Calculated properties

MACE-MPA-0 (machine-learned potential) gives SnSi5C6 (P3m1) (-3.6% biaxial strain in the (10-10) plane, other dimensions held) an energy relative to the unstrained cell of 49.79 meV/atom and a mean in-plane stress, positive in tension of -21.09 GPa.
PET-OMat-S (machine-learned potential) predicts that Ti3MoSi3Ge (Pm) has a shear modulus (Hill average) of 65.26 GPa and a Young's modulus (Hill average) of 170.7 GPa.
PBEsol predicts that Hf2ZrCN2 (P-3m1) (+2% uniaxial strain along [0001]) has a density of states within about 0.2 eV of the Fermi level of 0.269 states/eV per atom, an energy relative to the unstrained cell of 5.665 meV/atom and a uniaxial stress, positive in tension of 7.724 GPa.
PW91 predicts that stannite Cu2HgSiTe4 (+1.5% uniaxial strain along [110], other dimensions held) has an energy relative to the unstrained cell of 1.510 meV/atom and a uniaxial stress, positive in tension of 1.177 GPa.
rev-vdW-DF2 gives NiPS3 (C2/m) a largest spin moment on one atom of 1.036 μB. In experiments on NiPS3 (C2/m), the ordered moment is 1.05 μB (monoclinic layered honeycomb, for Ni, quoted from earlier experiment).
PBEsol gives a sheet of CdZnI4 a mean distance to the nearest neighbour of 2.859 Å, a height between the outermost atoms of 3.357 Å, a lattice constant a of 4.108 Å, a lattice constant b of 7.158 Å and a mean distance from the I site to its 3 nearest neighbours of 2.898 Å.
PBEsol gives RbCuF3 (Pm-3m) a volume of 13.3 Å³/atom.
PBE gives anatase-type SnO2 (I41/amd) (-2% uniaxial strain along [110]) an energy relative to the unstrained cell of 1.720 meV/atom and a uniaxial stress, positive in tension of -1.861 GPa.